ordered BeGeP0.5Sb0.5As (Pm, no. 6), P1 configuration, 50% heteroatomic pairs
functional: r2SCAN meta-GGA
formation energy: -0.12 eV/atom

Pb2SnTe4Zn (P4/mmm, no. 123), under 4 GPa
functional: mBEEF
density of states within about 0.2 eV of the Fermi level: 0.184 states/eV per atom

GaHgSbTe (R3m, no. 160)
functional: r2SCAN50
computed band gap: 2.53 eV

ordered Sr0.5Ca2.5IrO6 (P1, no. 1)
functional: HSE06 hybrid DFT
largest spin moment on one atom: 1.701 μB

ordered Ga0.5Al0.5Te0.375Se0.125S0.5 (P3m1, no. 156), -4.5% uniaxial deformation along [11-20]
functional: HSE06+D3
mean electron effective mass: 0.54 m_e

Ag2BaSbSi (I4mm, no. 107)
functional: PET-OMat-S (machine-learned potential)
remark: without LO-TO splitting
highest zone-center phonon frequency: 273 cm-1

RuMn (P4/mmm)
functional: HSE06 hybrid DFT
remark: doubtful: it relaxed to a cell whose proportions differ from the given one's by over 8%
density of states within about 0.4 eV of the Fermi level: 0.505 states/eV per atom
spin polarisation near the Fermi level: -16.29 %
shear modulus (Hill average): 43.28 GPa
Young's modulus (Hill average): 117.8 GPa
largest spin moment on one atom: 4.364 μB
Poisson's ratio (Hill average): 0.361

Ta2Al3 (Cmcm)
functional: optB88-vdW
density of states within about 0.2 eV of the Fermi level: 0.563 states/eV per atom

O4Pb3 (Pbam, no. 55), under biaxial strain of -0.5% in the (001) plane
functional: HSE06 hybrid DFT
computed smallest direct gap: 2.640 eV
hole mass (harmonic mean over directions): 0.634 m_e
energy relative to the unstrained cell: 0.200 meV/atom
mean in-plane stress, positive in tension: -0.369 GPa

Ga2Lu2PdPt3 (P3m1, no. 156)
functional: HSE06 hybrid DFT
density of states within about 0.2 eV of the Fermi level: 0.424 states/eV per atom

CaCu6GdLa (P6/mmm, no. 191)
functional: PET-OMat-S (machine-learned potential)
volume: 19.8 Å³/atom

C28H20N2O4 (C2/c)
functional: rVV10
volume: 9.3 Å³/atom
experiment: volume 9.51 Å³/atom (123 K, diffraction)

ZrW2MoSi4 (C2/m)
functional: r2SCAN meta-GGA
density of states within about 0.2 eV of the Fermi level: 0.500 states/eV per atom

Pb3Te5Zn2 (R-3m, no. 166), at the lattice parameters of Pb3Cd2Te5
functional: r2SCAN meta-GGA
mean distance to the nearest neighbour: 3.122 Å
mean distance from the Zn site to its 6 nearest neighbours: 3.016 Å

MoNb7 (P4/mmm, no. 123), under biaxial strain of +0.75% in the (110) plane
functional: PET-MAD-S 1.6 (machine-learned potential)
volume: 18.0 Å³/atom

ordered Hf0.5Zr0.5OSe (Pmm2, no. 25), under 6 GPa
functional: DFT (PBEsol)
remark: without LO-TO splitting
highest zone-center phonon frequency: 544 cm-1

CsCl-type GaRu, under biaxial strain of +0.75% in the (001) plane
functional: DFT (PBEsol)
lowest optical phonon at the zone centre (negative if imaginary): 217.2 cm⁻¹

HgS (Pm-3m, no. 221)
functional: DFT-LDA
density of states within about 0.2 eV of the Fermi level: 0.969 states/eV per atom
mean Fermi velocity: 4.524 10⁵ m/s

orthorhombic CMo2
functional: r2SCAN meta-GGA
volume: 12.4 Å³/atom

ordered InP0.25Sb0.75 (R3m, no. 160), uniaxial [0001] strain of -2.25%, laterally clamped
functional: DFT (PBEsol)
density of states within about 0.2 eV of the Fermi level: 0.055 states/eV per atom
energy relative to the unstrained cell: 4.617 meV/atom
uniaxial stress, positive in tension: -2.038 GPa

CoNi3Ge2Si2 (Amm2)
functional: r2SCAN meta-GGA
volume: 12.0 Å³/atom

Au4Cd3La (P4/mmm, no. 123)
functional: HSE06 hybrid DFT
formation energy: -0.30 eV/atom

Al4Bi3Sb (I4mm)
functional: r2SCAN meta-GGA
remark: doubtful: it relaxed to a cell whose proportions differ from the given one's by over 8%
elastic constant C33: 11.28 GPa
elastic constant C44: 6.99 GPa
Poisson's ratio (Hill average): 0.260
longitudinal speed of sound in a polycrystal: 2.303 km/s
transverse speed of sound in a polycrystal: 1.311 km/s
elastic Debye temperature: 138.9 K

NiRu7 (P-6m2, no. 187)
functional: DFT (PBEsol)
reflectance at 589 nm: 70.92 %
refractive index at 589 nm: 4.813
extinction coefficient at 589 nm: 5.693
refractive index at 193 nm: 0.730
extinction coefficient at 193 nm: 2.652